Computed values

DFT-r2SCAN run on triclinic Fe₂N in P-1 finished: compression modulus = 170 GPa; vs measured: Fe2N (ζ, Pbcn): bulk modulus = 162 GPa
r²SCAN+rVV10 run on rhombohedral Cs₄Zr₅O₁₂ in R-3m finished: compression modulus = 71 GPa
DFT-r2SCAN run on BaIr3O6 in Cmcm finished: compression modulus = 106 GPa
DFT-r2SCAN run on tetragonal HfIrGa₅ in P4/mmm finished: compression modulus = 127 GPa
DFT-r2SCAN run on monoclinic Cs₂Cu₂TiGeO₆ in P2₁/m finished: compression modulus = 33 GPa
r²SCAN+rVV10 run on tetragonal Ca₂HgN₂ in I4/mmm finished: compression modulus = 88 GPa
r²SCAN+rVV10 run on rhombohedral Ir₂Si₃Se₃ in R-3 finished: compression modulus = 136 GPa
DFT-r2SCAN run on monoclinic MgAl₂O₄ in Cm finished: compression modulus = 200 GPa; vs measured: MgAl2O4 (Fd-3m): bulk modulus = 197.4 GPa (293 K, resonant sphere technique)
DFT-PBEsol run on Na2Ti9N12 in C2/m finished: compression modulus = 152 GPa
DFT-r2SCAN run on hexagonal PbZr₃O₂ in P6₃/mmc finished: compression modulus = 143 GPa
r²SCAN+rVV10 run on monoclinic Ca₈Cd₇As₆Se₆ in Pm finished: compression modulus = 54 GPa
DFT-r2SCAN run on Rb3CuZn2Mo4O16 in I-42d finished: compression modulus = 30 GPa